Computed values

1. barium zinc oxysulfide (Cmcm, No. 63): rev-vdW-DF2 calculated largest energy gap near the Fermi level 2.254 eV, calculated ε(lowest unoccupied) − ε(highest occupied) 2.254 eV; vs lab value: band gap 3.9 eV (powder, diffuse reflectance)
2. ordered Ge<sub>0.5</sub>Sn<sub>0.5</sub>O<sub>2</sub> (P2<sub>1</sub>/c, No. 14), neutral v<sub>Sn</sub>, supercell of 36 atoms: DFT-r2SCAN calculated largest energy gap near the Fermi level 0.840 eV, calculated ε(lowest unoccupied) − ε(highest occupied) 0.086 eV